CdYRbTe3 in Cmcm, #63 by r2SCAN+rVV10 → density ρ 5.27 g/cc, cohesion energy 3.61 eV atom⁻¹
alpha-strontium phosphate by r2SCAN+rVV10 → mean atomic volume 12.6 Å^3/atom [lab value: volume 12.69 Å³/atom (diffraction)]
ZrMnFePt5 in I4mm by DFT (r2SCAN) → largest atomic magnetic moment 3.94 μB, μ_0M 0.00 T, magnitude of the spin polarisation of the Fermi-level density of states 0.0 %, min(E_non-FM) − E_FM -129 meV per magnetic atom
LaCsTe2 in P63/mmc, #194 by DFT (PBE) → magnetization M 0.00 μB/atom